PET-OMAD-S (machine-learned potential) run on NaNbS2 in P63/mmc, hexagonal, (10-10) in-plane biaxial strain of -1.5% finished: atomic volume = 17 A^3/atom; vs experiment: unstrained NaNbS2 (P63/mmc): volume 17.81 Å³/atom (diffraction)
GGA-PBEsol run on ordered CoGe0.5Si0.5 in P21/m, monoclinic finished: calculated density = 7.563 g/cm^3, average nearest-neighbor distance = 2.280 Å, a-axis length = 5.314 Å, lattice parameter b = 3.001 Å, c = 6.019 Å, angle between the a and c axes of the conventional cell = 90.18 °
optB86b-vdW run on CoCu in P-6m2 finished: mean density of states in a window of roughly ±0.2 eV centred on E_F = 1.053 states/eV per atom, Fermi-surface average of v_F = 3.033 10⁵ m/s, spin polarization around the Fermi energy = -67.51 %, largest single-site spin moment (m_max) = 1.591 Bohr magnetons
PBE+U run on pyrochlore Gd2Ge2O7 finished: a-axis length = 10.13 Å; vs experiment: a = 9.995 Å (pyrochlore, high-pressure form)
GGA-PBEsol run on Hf2ZrN2 in R-3m, rhombohedral, (10-10) in-plane biaxial strain of +2.4% finished: mean density of states in a window of roughly ±0.2 eV centred on E_F = 0.407 states/eV per atom
GGA-PBEsol run on SrMg2Al2 in Cm finished: atomic volume = 25 A^3/atom
optB88-vdW run on W2MoReS8 in Imm2 finished: mean density of states in a window of roughly ±0.4 eV centred on E_F = 0.241 states/eV per atom
GGA-PBE run on LiAgTaNbO6 in R3, on the lattice of NaLiTaNbO6 finished: conduction-band effective mass = 1.28 m_e
r²SCAN+rVV10 run on PbGe2C in P3m1, trigonal, P = 6 GPa finished: a-axis length = 3.167 Å, c = 8.268 Å, calculated density = 8.425 g/cm^3, average nearest-neighbor distance = 2.190 Å, distance from lead to the closest atom in its first coordination shell = 2.411 Å, maximum first-shell bond length around lead = 2.411 Å
GGA-PBEsol run on Te2Ta2O9 in Fdd2, orthorhombic finished: atomic volume = 14 A^3/atom; vs experiment: Te2Ta2O9 (P21/c): volume 14.55 Å³/atom (diffraction)
GGA-PBE run on PtNiGe2 in Pmc21, +1.2% biaxial strain in the (001) plane finished: a-axis length = 3.641 Å, lattice parameter b = 6.133 Å, c = 5.545 Å, calculated density = 10.70 g/cm^3, average nearest-neighbor distance = 2.431 Å, distance from germanium to the closest atom in its first coordination shell = 2.414 Å
PET-MAD-S 1.6 (machine-learned potential) run on ordered InP0.25As0.5Sb0.25 in Pm, monoclinic finished: formation energy from the elements = -0.3 eV per atom
GGA-PBE run on LaRu3Si2 in P6/mmm finished: formation energy from the elements = -0.6 eV per atom
PET-OMAD-S (machine-learned potential) run on WS3 in Pm-3m, cubic, (111) in-plane biaxial strain of -2.4% (remark: without LO-TO splitting) finished: highest-frequency Γ mode without LO–TO splitting = 430 cm-1
GGA-PBE run on RbLiTa2O6 in Amm2 finished: computed bandgap energy = 2.5 eV
MACE-MPA-0 (machine-learned potential) run on cubic perovskite BaRuO3 in Pm-3m, at 4 GPa finished: speed of sound (longitudinal, polycrystalline) = 6.099 km s⁻¹, transverse wave speed c_T in a polycrystalline solid = 3.035 km s⁻¹, Debye temperature derived from elastic moduli = 430.1 K